DFT results

At the r²SCAN level, orthorhombic Ag<sub>2</sub>Pt<sub>3</sub>Ti in Cmmm, #65 shows a calculated bandgap of 0.00 eV. According to MS2, orthorhombic Zn<sub>2</sub>PbO<sub>3</sub> in Immm, #71 has a calculated bandgap of 1.66 eV. At the GGA-PBEsol level, Sr3CuTiO6 in C2/c shows a calculated bandgap of 0.48 eV. According to PBEsol+SOC, NaYO2 in R-3m has a calculated bandgap of 4.34 eV. At the HSE06 level, monoclinic FeSeO in P2<sub>1</sub>/c, #14 (under biaxial strain of +2.4% in the (100) plane) (remark: doubtful: the k-points may have missed a band edge, or a crossing of bands) shows a calculated bandgap of 3.03 eV. According to HSE06, orthorhombic Bi<sub>2</sub>FeCoO<sub>8</sub> in Cmmm, #65 has a calculated bandgap of 0.00 eV. According to SCAN, tetragonal La<sub>2</sub>Sb in I4/mmm, #139 (+3.6% equibiaxial strain in (001), other strain components zero) has a calculated bandgap of 0.00 eV. In the lab, unstrained La2Sb (I4/mmm) shows a band gap of 0 eV (a metal, no gap). According to HSE06, tetragonal Ga<sub>2</sub>AgPSe<sub>2</sub> in I-4m2, #119 has a calculated bandgap of 1.33 eV. According to rev-vdW-DF2, trigonal PtSn<sub>2</sub>S<sub>3</sub>Se<sub>3</sub> in P3m1, #156 (pressure: 3 GPa) has a calculated bandgap of 0.00 eV. According to GGA-PBEsol, NbWZr2S8 in P3m1 (at 1.5 GPa) has a calculated bandgap of 0.00 eV. According to HSE06, tetragonal NbYO<sub>4</sub> in I4<sub>1</sub>/a, #88 has a calculated bandgap of 5.57 eV. Experiment gives NbYO4 (monoclinic fergusonite, C2/c) a band gap of 4.55 eV (powder, UV-vis diffuse reflectance). At the HSEsol level, hexagonal SnAuSc in P-6m2, #187 shows a calculated bandgap of 0.00 eV.